First-principles data

When ordered PbZr0.5Ti0.5O3 [#107] is calculated with r2SCAN, the formation energy is -2.61 eV per atom.
When ordered CdTe0.5S0.5 [#160] is calculated with Boltzmann equation in r2SCAN+rVV10, the wave-like tunneling fraction of the lattice thermal conductivity at 300 K from the Boltzmann transport equation with r2SCAN is 2.00 %, the max/min LTC anisotropy at 300 K (DFT-r2SCAN + BTE) is 1.15, the lattice contribution to the thermal conductivity along the least conducting axis at 300 K, calculated by solving the BTE with the r²SCAN functional is 3.22 W/mK, the mean phonon Γ/ω at 300 K (r2SCAN BTE) is 2.40 % and the direction-averaged lattice contribution to the thermal conductivity at 300 K from Boltzmann transport theory at the r2SCAN level is 3.55 W/mK.
When the (1 1 -4) ScHf6N surface [#15] is calculated with r2SCAN, the surface formation energy is 1.97 J/m^2.
We ran Boltzmann equation in PBEsol on chalcopyrite copper gallium telluride (temperature: 300) and found that its directionally averaged lattice thermal conductivity κ_l at 300 K from the phonon BTE with PBEsol force constants is 12.90 W/mK, its smallest principal value of the PBEsol BTE lattice thermal conductivity tensor at 300 K is 12.89 W/mK, its ratio of κ_ph in the most conductive direction to that in the least conductive (300 K, Boltzmann equation, PBEsol) is 1.00, its phonon ⟨Γ/ω⟩ at 300 K (PBEsol, BTE) is 1.02 % and its fraction of lattice thermal conductivity due to wave-like tunneling at 300 K from the Boltzmann transport equation with PBEsol is 1.41 %. As measured, it has a thermal conductivity of 0.064 W/(cm K) (chalcopyrite).
When CeSiO4 [I41/amd] is calculated with r2SCAN+rVV10, the formation energy is -3.39 eV per atom. As measured, it has a formation enthalpy of -1972 kJ/mol (powder, 298 K, oxide melt solution calorimetry).
We ran PBE0 on RaCaDy4O8 [Pmc21] (remark: 4f levels left out) and found that its calculated band gap is 5.78 eV.
We ran r2SCAN on Au3Cd5 [#140] and found that its elastic shear modulus is 26 GPa and its Young's modulus (Y) is 70 GPa.
When BaAu2S2 [I41/amd] is calculated with strained cells' stresses (r2SCAN+rVV10), the longitudinal elastic constant c_l (input to AMSET) is 57 GPa.
We ran ensemble Monte Carlo (on r2SCAN's valleys corrected by HSE06) on SiAs4Se8 [#216] (remark: with imaginary phonons left out) and found that its electron drift velocity at 100 kV/cm is 0.73 10⁷ cm/s.
We ran Boltzmann equation in r2SCAN on MgIn2O4 [Imma] and found that its wave-like tunneling fraction of the lattice thermal conductivity at 300 K from the Boltzmann transport equation with r2SCAN is 1.47 %, its max/min LTC anisotropy at 300 K (DFT-r2SCAN + BTE) is 1.19, its lattice contribution to the thermal conductivity along the least conducting axis at 300 K, calculated by solving the BTE with the r²SCAN functional is 18.14 W/mK, its mean phonon Γ/ω at 300 K (r2SCAN BTE) is 1.26 % and its direction-averaged lattice contribution to the thermal conductivity at 300 K from Boltzmann transport theory at the r2SCAN level is 19.64 W/mK.
When the (101) surface of NaLaMgWO6 [C2/m] is calculated with r2SCAN, the surface formation energy is 1.07 J/m^2.
When AgAlGeSe4 [I-4] is calculated with r2SCANh, the total (electronic + ionic) dielectric constant is 8.8.
When TiTa2Mo [Immm] is calculated with r2SCAN+rVV10, the D_calc is 12.38 g/cc, the energy relative to competing phases is 55 meV per atom, the atomization energy per atom is 6.96 eV per atom and the electronic DOS g(E_F) is 1.00 per eV per atom.
When Ru3Al2Si [Immm] is calculated with r2SCAN, the magnetization M is 0.00 μ_B/atom.
When LaTiSbO6 [P312] (temperature: 300) is calculated with HSE06, the HSE06 κ_ph(300 K) along the crystallographic c axis from the Peierls–Boltzmann equation is 4.41 W/mK.
We ran DD-RSH-CAM with spin-orbit coupling on LiNbF6 (lithium hexafluoroniobate) [#148] and found that its calculated band gap is 11.69 eV.